Computed values

tetragonal GaBP2 (P-4m2) (using the AlBP2 cell parameters) was studied in r²SCAN, where its lowest q = 0 optical phonon frequency ν_opt (minus sign if imaginary) equals 186.8 cm-1. rhombohedral Ru2Co2NiSi10 (R3m) (+3% biaxial strain in (0001), no Poisson relaxation) was studied in PBEsol, where its calculated band gap equals 0.00 eV. Within PBEsol, orthorhombic PtSn4 (Ccce) (under biaxial strain of +0.75% in the (001) plane) is found to have a volume per atom of 25.0 A^3/atom. In the lab, unstrained PtSn4 (Ccce) shows a volume of 23.39 Å³/atom (diffraction). trigonal Ag2AuAl (P3m1) (pressurized to 2.5 GPa) was studied in CHGNet 0.3.0 (machine-learned potential), where its volume per atom equals 17.0 A^3/atom. Within PBE, Hf2V2WMo (C2/m) is found to have a calculated band gap of 0.00 eV. Within PET-OMat-S (machine-learned potential), tetragonal AuGaSeTe (P4mm) (remark: without LO-TO splitting) is found to have a maximum zone-center phonon frequency (no LO-TO splitting) of 147 cm-1. Hf3Zr5N8 (P-6m2) (+1.5% uniaxial strain along [0001]) was studied in PW91, where its average DOS within approximately ±0.4 eV of the Fermi level equals 0.279 states/eV per atom. Within PBEsol, monoclinic ordered LiTa0.5Nb0.5O3 (C2/m) (remark: doubtful) is found to have a m_e* of 3.53 m₀. hexagonal LuSc2Mn3O9 (P63cm) was studied in PBE+U, where its volume per atom equals 11.7 A^3/atom. Within SevenNet-l3i5 (machine-learned potential), monoclinic ordered K0.5Na0.5Co2Se2 (C2/m) is found to have a ΔE_f of -0.47 eV atom⁻¹. hexagonal close-packed tin (pressurized to 1.5 GPa) was studied in GFN1-xTB (tight binding) (remark: without LO-TO splitting), where its maximum zone-center phonon frequency (no LO-TO splitting) equals 240 cm-1. Measurements on Sn (beta-Sn, body-centred tetragonal, I41/amd) at ambient pressure find a highest zone-centre phonon of 125.1 cm⁻¹ (300 K, Raman scattering). rhombohedral ordered Cd0.5Zn0.5S (R3m) was studied in Stillinger-Weber (force field), where its volume per atom equals 22.2 A^3/atom.